ordered Ge$_{0.875}$Si$_{0.125}$ (space group Amm2, no. 38), +6.75% shear strain between [001] and [100] / DFT-PBE / lowest optical phonon at the zone centre (negative if imaginary) 57.81 cm⁻¹
cubic lithium bismuthide (space group Fm$\bar{3}$m, no. 225) / DFT-PBE / lowest optical phonon at the zone centre (negative if imaginary) 160.0 cm⁻¹
YAlO3 (space group R-3c) / DFT-PBEsol / lowest optical phonon at the zone centre (negative if imaginary) 12.75 cm⁻¹ / mean electronic relative permittivity 4.278 / long-wavelength refractive index (mean over directions) 2.068 / birefringence (extraordinary less ordinary index) -0.048 [measured: YAlO3 (Pnma): size of the birefringence 0.017 (single crystal, at 589 nm); YAlO3 (orthorhombic distorted perovskite (Pbnm), Pnma): electronic permittivity 3.625 (single crystal, along b, 300 K, spectroscopic ellipsometry); YAlO3 (perovskite): refractive index 1.94 (emission peak 347 nm)]
Mg$_{5}$Ge$_{3}$H (space group I4/mcm, no. 140) / PET-OMAD-S (machine-learned potential) / lowest optical phonon at the zone centre (negative if imaginary) 61.85 cm⁻¹
GeBi$_{3}$SbS$_{7}$ (space group P3m1, no. 156) / rVV10 / lowest optical phonon at the zone centre (negative if imaginary) -55.90 cm⁻¹
YPd$_{4}$B (space group P6/mmm, no. 191) / PET-OMat-S (machine-learned potential) / lowest optical phonon at the zone centre (negative if imaginary) 52.13 cm⁻¹
Tl$_{2}$MnCoI$_{6}$ (space group P$\bar{3}$m1, no. 164) / PET-OMat-S (machine-learned potential) / lowest optical phonon at the zone centre (negative if imaginary) -31.70 cm⁻¹
4H-elemental silver (space group P6$_{3}$/mmc, no. 194), +1.5% uniaxial strain along [1-100] / DFT-PBEsol / lowest optical phonon at the zone centre (negative if imaginary) 51.84 cm⁻¹
BaSnS$_{3}$ (space group P3m1, no. 156) / optB88-vdW / lowest optical phonon at the zone centre (negative if imaginary) 38.31 cm⁻¹
TiGe$_{3}$O$_{8}$ (space group Cmmm, no. 65), on the lattice of TiSi3O8 / DFT-PBEsol / lowest optical phonon at the zone centre (negative if imaginary) -98.42 cm⁻¹ / mean electronic relative permittivity 4.725
GaInAsBi (space group R3m) / DFT (LDA) / lowest optical phonon at the zone centre (negative if imaginary) 34.46 cm⁻¹
ordered Cd$_{0.5}$Zn$_{0.5}$O (space group P3m1, no. 156), +1% biaxial strain in the (0001) plane / MACE-MPA-0+D3(BJ) (machine-learned potential) / lowest optical phonon at the zone centre (negative if imaginary) 65.51 cm⁻¹
ordered GeS$_{0.4}$Se$_{0.6}$ (space group R$\bar{3}$m, no. 166) / PET-OMat-S (machine-learned potential) / lowest optical phonon at the zone centre (negative if imaginary) -118.3 cm⁻¹
B2PN (space group P-4m2), -1.6% biaxial strain in the (001) plane / DFT (r2SCAN) / lowest optical phonon at the zone centre (negative if imaginary) 431.8 cm⁻¹
ordered Al$_{0.5}$Ga$_{0.5}$N (space group R$\bar{3}$m, no. 166) / DFT (r2SCAN) / lowest optical phonon at the zone centre (negative if imaginary) 201.8 cm⁻¹ / mean electronic relative permittivity 5.771 / long-wavelength refractive index (mean over directions) 2.402 / birefringence (extraordinary less ordinary index) 0.008 [measured: Al0.5Ga0.5N (alloy, P63mc): electronic permittivity 4.4 (film, in the basal plane, infrared ellipsometry)]
LaBiAl$_{2}$O$_{6}$ (space group R32, no. 155) / DFT (LDA) / lowest optical phonon at the zone centre (negative if imaginary) -78.66 cm⁻¹ / mean electronic relative permittivity 5.886 / long-wavelength refractive index (mean over directions) 2.426 / birefringence (extraordinary less ordinary index) 0.033